Calculated properties

[MS0] MgAg₂GeS₂Te₂ (Fmm2) (remark: doubtful: the gap is so narrow that the bands may be crossed or inverted): calculated bandgap energy = 0.11 eV
[DFT (LDA)] AlHf₂ (I4/mcm): volume per atom = 19.0 Å³/atom
[mBEEF] ScHfB₄ (P6/mmm): electronic density of states near the Fermi level (within about 0.2 eV) = 0.215 states/eV per atom
[DFT (LDA)] SbAsTeSe₂ (Cm): volume per atom = 26.0 Å³/atom
[HSE03+SOC] SrAu2Zn (R-3m), on the lattice of SrRh2Zn: electronic density of states near the Fermi level (within about 0.2 eV) = 0.366 states/eV per atom, Fermi-surface average of v_F = 8.017 10⁵ m/s
[PET-OMat-S (machine-learned potential)] NbInTlRbTe₄ (I222): volume per atom = 39.4 Å³/atom
[HISS] AlGa₄P₅ (I4̄): calculated bandgap energy = 2.56 eV
[PET-OMat-S (machine-learned potential)] SnMo₃S₇Se (P3m1) (remark: doubtful: it includes the strain energy of another functional's geometry): enthalpy of formation = -0.58 eV/atom
[DFT-r2SCAN] yttrium disilicide (C2/m): electronic density of states near the Fermi level (within about 0.2 eV) = 0.346 states/eV per atom, free-carrier plasma energy averaged over all directions = 4.389 eV, product of resistivity and electron mean free path, averaged over directions = 18.30 10⁻¹⁶ Ω m²
[optB88-vdW] vanadium(III) fluoride (Pm3̄m): volume per atom = 14.3 Å³/atom [measured: VF3 (R-3c): volume = 12.95 Å³/atom (diffraction)]
[DFT-PBEsol] InHf₃B (Pm3̄m): minimum optical phonon frequency ω_min at the Γ point (imaginary modes negative) = 116.9 cm⁻¹, average distance an electron travels between collisions at 300 K = 3.624 nm
[r²SCAN+D3(BJ)] MgPdO3 (P6322): volume per atom = 11.0 Å³/atom
[DFT-HSE06] W₃V (P4/mmm): minimum optical phonon frequency ω_min at the Γ point (imaginary modes negative) = 158.1 cm⁻¹
[GW (G0W0@HSE06)] CdAgNaGeSe₄ (I4̄), +1% uniaxial strain along [100]: calculated bandgap energy = 2.22 eV
[DFT-HSE06] Sc₃C₂ (C2/m): electronic density of states near the Fermi level (within about 0.4 eV) = 0.237 states/eV per atom
[MACE-MPA-0 (machine-learned potential)] AuBa₂As (Fm3̄m): volume per atom = 33.0 Å³/atom
[DFT-HSE06] D022 niobium trialuminide, -0.8% biaxial strain in the (110) plane: electronic density of states near the Fermi level (within about 0.2 eV) = 0.116 states/eV per atom, energy difference ΔE with respect to the unstrained lattice = 2.266 meV atom⁻¹, average in-plane stress (tensile positive) = -2.937 GPa
[DFT-r2SCAN] Al₅AsSb₄ (R3m), at 6 GPa (remark: without LO-TO splitting): highest Γ-point phonon frequency = 393 cm⁻¹
[B1WC] wurtzite cadmium selenide (P6₃mc), +2% biaxial strain in the (10-10) plane, other dimensions held: calculated min. direct gap = 1.309 eV [measured: unstrained CdSe (P63mc): band gap = 1.7 eV (bulk)]
[DFT-r2SCAN] InSc₅N₆ (P2/m): harmonic mean of the directional hole effective masses = 0.478 m_e
[RPA@r²SCAN] Ni2CuAl (Pmmm): enthalpy of formation = -0.33 eV/atom [measured: Ni2CuAl (alloy, Pm-3m): formation enthalpy = -155.6 kJ/mol (high-temperature direct reaction calorimetry)]
[LAK] LaScPtSi2 (I-4m2) (remark: doubtful: it includes the strain energy of another functional's geometry): enthalpy of formation = -1.02 eV/atom
[DFT-PBEsol] D022 Pd₃Nb, -0.5% biaxial strain in the (110) plane: electronic density of states near the Fermi level (within about 0.2 eV) = 0.465 states/eV per atom, Fermi-surface average of v_F = 4.589 10⁵ m/s, energy difference ΔE with respect to the unstrained lattice = 0.975 meV atom⁻¹, average in-plane stress (tensile positive) = -2.107 GPa
[HISS] W₂GaCuO₆ (R3): volume per atom = 10.4 Å³/atom
[DFT-PBEsol] Heusler InCu₂Sc (Fm3̄m), -1% biaxial strain in the (001) plane: volume per atom = 15.6 Å³/atom [measured: unstrained InCu2Sc (Fm-3m): volume = 16.09 Å³/atom (diffraction)]
[GFN1-xTB (tight binding)] Ga₅InAs₆ (P31m), +3% uniaxial strain along [11-20], other dimensions held (remark: without LO-TO splitting): highest Γ-point phonon frequency = 229 cm⁻¹
[r²SCAN+D3(BJ)] SnHfSe₂Te₂ (P3̄m1), -3.6% uniaxial strain along [0001]: ⟨ε_⊥⟩ = 0.481 %
[DFT-r2SCAN] cubic antiperovskite Mg₃NSb, -0.8% biaxial strain in the (001) plane: energy difference ΔE with respect to the unstrained lattice = 1.242 meV atom⁻¹, average in-plane stress (tensile positive) = -1.487 GPa
[DFT-PBEsol] layered hexagonal MoMgN₂, at 12 GPa (remark: without LO-TO splitting): highest Γ-point phonon frequency = 820 cm⁻¹
[DFT-PBEsol] Al₃Pt₂ (I4/mmm), on the lattice of Ru2Al3: electronic density of states near the Fermi level (within about 0.2 eV) = 0.226 states/eV per atom, free-carrier plasma energy averaged over all directions = 6.218 eV, bare in-plane plasma frequency ω_p,ab = 6.591 eV, unscreened plasma frequency along c = 5.395 eV, product of resistivity and electron mean free path, averaged over directions = 12.57 10⁻¹⁶ Ω m², resistivity–mean free path product in the basal plane = 11.68 10⁻¹⁶ Ω m²
[DFT-PBEsol] VNbO₅ (Ama2), +3.6% biaxial strain in the (001) plane, other dimensions held: low-frequency dielectric constant = 15.7
[GFN1-xTB (tight binding)] GeSi₇ (Pmm2), +3% uniaxial strain along [001]: volume per atom = 22.5 Å³/atom